{"formula": "NaAgO", "sg": "Cmme", "xc": "DFT (r2SCAN)", "V/N [Å³ per atom]": 15.3, "observed": "NaAgO (I-4m2): volume 17.37 Å³/atom (diffraction)"}